HSE06 predicts that Y replacing Ag (YAg) in Ti2Ag (I4/mmm, #139) (1 in 9) has a density of states within about 0.4 eV of the Fermi level of 0.582 states/eV per atom.

AM05 predicts that PbSb2O6-type CaSb2O6 has a volume of 13.5 Å³ per atom. Experimentally, it has a volume of 13.27 Å³/atom (294 K, diffraction).

r2SCAN+D3(BJ)-ATM predicts that the Ba2OHI(100) surface (C2/m, #12) (18.2 Å film) has an electron affinity of 1.24 eV.

HSE06 predicts that Te replacing S (TeS) (next to 2 S) in KTlS3 (Cc, #9) (1 in 18) has a computed widest gap near the Fermi level of 1.536 eV and a computed gap between filled and empty levels of 1.536 eV.

PBEsol gives a neutral Cu vacancy in Ba4Cu3O6Se (Im-3m) (28-atom cell, from the pure elements) a formation energy of 1.52 eV.

vdW-DF-cx predicts that the RhPt(110) surface (I41/amd, #141) (9.5 Å film) has a work function of 5.15 eV.

PBEsol predicts that Rb2MgMnF6 (Fm-3m, #225) has a largest spin moment on one atom of 4.359 μB.

PBEsol gives CsRb3Au4 (R-3m, #166) a lowest optical phonon at the zone centre (negative if imaginary) of 25.21 cm⁻¹.

r²SCAN predicts that W replacing Ti (WTi) (site 2 of 3) in Ti5Pd (Cmmm, #65) (1 in 20) has a lattice constant a of 4.424 Å, a lattice constant b of 13.75 Å, a lattice constant c of 3.235 Å, a mean distance from the doped site to its 14 nearest neighbours of 2.933 Å and a change in volume per atom of -0.363 %.

BEEF-vdW gives Cu8P (I4/mmm, #139) a density of states within about 0.4 eV of the Fermi level of 0.309 states/eV per atom.

HISS gives the CrGe(10-10) surface (P6/mmm, #191) (10.0 Å film) (remark: doubtful) a work function of 4.28 eV.

PBEsol gives Si2C (Cm) a density of states within about 0.4 eV of the Fermi level of 0.179 states/eV per atom.

rVV10 predicts that a sheet of InGaSe3 (P21/m) (2 layers) has a cleavage energy of 0.06 J/m².

PBEsol predicts that N replacing O (NO) (site 2 of 2) in CuAsO4 (C2/c, #15) (12.5% N) has a computed widest gap near the Fermi level of 1.721 eV and a computed gap between filled and empty levels of 0.801 eV.

HSE06 gives Ni replacing Cd (NiCd) in CdAs2 (I4122, #98) (1 in 8) a computed widest gap near the Fermi level of 0.630 eV and a computed gap between filled and empty levels of 0.630 eV. Experimentally, undoped CdAs2 (I4122) has a band gap of 1.0 eV (approximate value, crystalline).

PBEsol gives the TlAlMo2O8(10-10) surface (P-3m1, #164) (4.8 Å film) a surface energy of 1.89 J/m².

PBEsol predicts that Sn3Ge5 (P-43m, #215) has a volume of 27.1 Å³ per atom.

BEEF-vdW predicts that Sr replacing La (SrLa) (next to 2 S, 1 Sn and 3 Te) in La6Sn2Te3S (P-1, #2) (1 in 18) has a density of states within about 0.4 eV of the Fermi level of 0.501 states/eV per atom.

rev-vdW-DF2 predicts that a 2D sheet of FeMoO4Cl (P4/nmm, #129) (1 layer) (remark: not the ground state) has a largest spin moment on one atom of 3.846 μB.

BEEF-vdW predicts that Mg3Sc9O2 (P-3m1) has a density of states within about 0.4 eV of the Fermi level of 1.013 states/eV per atom.

vdW-DF2 gives the CaZnIn(10-10) surface (P-62m, #189) (18.8 Å film) (remark: doubtful: it includes the strain energy of another functional's geometry) a surface energy of 0.51 J/m².

HSE06 predicts that the (010) surface of ScHfAu4 (C2/m) (7.0 Å film) has a density of states within about 0.2 eV of the Fermi level of 0.344 states/eV per atom.

r²SCAN gives Sn substituting for Ga (site 2 of 3) in Ga2AlSb3 (Pmm2) (1 in 8) (remark: doubtful) a substitution energy of 1.10 eV.

HSE06 predicts that ZrIrP (Pnma, #62) has a density of states within about 0.4 eV of the Fermi level of 0.156 states/eV per atom.